Computed values

Formula	Symmetry	System	Theory	Result	measured
La<sub>2</sub>Ni<sub>2</sub>O<sub>5</sub>	C2/c	-	r2SCAN+U	maximum altermagnetic spin splitting 0.14 eV; average altermagnetic spin splitting 0.023 eV; energy gain of the most stable altermagnetic configuration over the lowest non-altermagnetic one 9.9 meV per magnetic atom	-
BF<sub>7</sub>Pb<sub>2</sub>	Cc	-	DFT-PBE	volumetric mass density 4.64 g/cm3; energy above the lowest-energy combination of other phases 14 meV/atom; cohesive energy per atom 4.58 eV/atom	-
Li<sub>2</sub>NiO<sub>2</sub>	Immm	-	r2SCAN+rVV10	formation energy from the elements -1.70 eV/atom	-
AsPdU	C2/m	-	DFT-r2SCAN	formation energy from the elements -0.91 eV/atom	-
La<sub>2</sub>N<sub>2</sub>S<sub>3</sub>Y<sub>2</sub>	C2/m	without spin polarization	DFT-PBE	formation energy from the elements -1.95 eV/atom	-
ClGdO<sub>5</sub>Te<sub>2</sub>	Cmcm	-	r2SCAN+rVV10	volumetric mass density 5.23 g/cm3; energy above the lowest-energy combination of other phases 192 meV/atom; cohesive energy per atom 4.50 eV/atom	-
Ho2CuGe4O12	P-1	-	DFT-r2SCAN	formation energy from the elements -2.30 eV/atom	-
TlAg2AsS4	I-42m	-	r2SCAN+rVV10	V/N 23.1 A^3/atom	-
CaTa2O6	R32	-	DFT-r2SCAN	V/N 13.1 A^3/atom	CaTa2O6 (Pnma): volume = 12.41 Å³/atom (diffraction)
Al<sub>5</sub>CeIr<sub>2</sub>	Immm	-	DFT-r2SCAN	volumetric mass density 7.55 g/cm3; energy above the lowest-energy combination of other phases 73 meV/atom; cohesive energy per atom 5.36 eV/atom; electronic DOS g(E<sub>F</sub>) 0.47 per eV per atom	-
Lu<sub>2</sub>SrTe<sub>4</sub>	C2/m	-	DFT-HSE06	theoretical VBM–CBM gap 1.58 eV	-
EuO<sub>6</sub>TaW	P4mm	-	DFT-r2SCAN	volumetric mass density 8.45 g/cm3; energy above the lowest-energy combination of other phases 44 meV/atom; cohesive energy per atom 6.81 eV/atom; electronic DOS g(E<sub>F</sub>) 0.28 per eV per atom	-
L12 Fe<sub>3</sub>Ge	-	-	DFT-r2SCAN	volumetric mass density 8.11 g/cm3; energy above the lowest-energy combination of other phases -41 meV/atom; cohesive energy per atom 4.54 eV/atom; electronic DOS g(E<sub>F</sub>) 0.35 per eV per atom	-
BiTaO4	Cmc21	-	r2SCANh	V/N 13.8 A^3/atom	BiTaO4 (Pnna): volume = 13.72 Å³/atom (diffraction)
PI<sub>3</sub>·H<sub>2</sub>O	Cm	-	optB86b-vdW	V/N 26.0 A^3/atom	-
AlCMn<sub>3</sub>	Pm-3m	-	DFT-r2SCAN	V/N 12.4 A^3/atom	-
GaRhZr	P-62m	-	DFT-PBE	volumetric mass density 8.51 g/cm3; energy above the lowest-energy combination of other phases -33 meV/atom; cohesive energy per atom 5.68 eV/atom; electronic DOS g(E<sub>F</sub>) 0.71 per eV per atom	-
BrFPb	P4/nmm	-	DFT-r2SCAN	formation energy from the elements -1.86 eV/atom	-
HfSe<sub>3</sub>Ta<sub>5</sub>	Pmmn	-	r2SCAN+rVV10	V/N 19.2 A^3/atom	-
La2RuI2	P-3m1	-	DFT-PBE	volumetric mass density 5.52 g/cm3; energy above the lowest-energy combination of other phases 160 meV/atom; cohesive energy per atom 4.46 eV/atom	-
BeMnNb	P-62m	-	PBEsol+DMFT at 600 K with a fixed double counting, paramagnetic	DMFT bandgap E<sub>g</sub> in the PM phase 0.0 eV; m*/m<sub>band</sub> (DMFT) 2.0; γ<sub>DMFT</sub> per f.u. 23.0 mJ/(mol K²); largest equal-time local moment ⟨m_z²⟩^(1/2) from dynamical mean-field theory (DMFT) 2.30 μ_B; largest long-time local moment (z component, paramagnetic DMFT) 1.2 μ_B	-
CuFSSr	Cmcm	-	DFT-HSE06	theoretical VBM–CBM gap 2.16 eV	CuFSSr (P4/nmm): band gap = 3.1 eV
InP	-	-	DFT-HSE06	theoretical VBM–CBM gap 1.42 eV	band gap = 1.35 eV (300 K)
FK<sub>2</sub>O<sub>5</sub>V	Pnma	start: HSE06	G₀W₀@HSE06	lowest direct HSE06+G0W0 bandgap 6.59 eV; E<sub>g</sub>^dir − E<sub>g</sub> (HSE06+G0W0) 0.02 eV	-
alpha-Cr<sub>2</sub>O<sub>3</sub>	-	transition: Néel	r2SCAN+U fit to orders	mean-field T_N from exchange constants fitted to magnetic orderings 295 K; Curie-Weiss temperature from energy mapping -163 K; spin-wave bandwidth (total-energy mapping method) 59 meV; magnon velocity from energy mapping 11.8 km/s	Curie-Weiss temperature = -485 K (Al2O3 type)
CaO2	I4/mmm	-	r2SCAN+rVV10	theoretical VBM–CBM gap 3.61 eV	-
Fe<sub>2</sub>Mn<sub>3</sub>Se<sub>6</sub>	C2	-	DFT-r2SCAN	site magnetic moment (max.) 4.18 μ_B; magnetic polarization J 0.00 T; FM stabilisation energy against the most favourable competing order -313 meV per magnetic atom	-
Al<sub>2</sub>Fe<sub>3</sub>Mn	C2/m	-	DFT-r2SCAN	volumetric mass density 6.03 g/cm3; energy above the lowest-energy combination of other phases 79 meV/atom; cohesive energy per atom 4.22 eV/atom; electronic DOS g(E<sub>F</sub>) 0.65 per eV per atom	-
Fe<sub>2</sub>NbP<sub>2</sub>	I4/mmm	-	DFT-r2SCAN	formation energy from the elements -0.45 eV/atom	-
Cd<sub>2</sub>Mg<sub>2</sub>S<sub>3</sub>Se	P-4m2	-	DFT-r2SCAN	formation energy from the elements -1.21 eV/atom	-
Mg<sub>2</sub>S<sub>4</sub>Sn	I-4	-	DFT-r2SCAN	V/N 24.8 A^3/atom	-
CuF<sub>4</sub>Mn	P1	-	r2SCAN+U	site magnetic moment (max.) 4.19 μ_B; magnetic polarization J 0.62 T; FM stabilisation energy against the most favourable competing order -49 meV per magnetic atom	-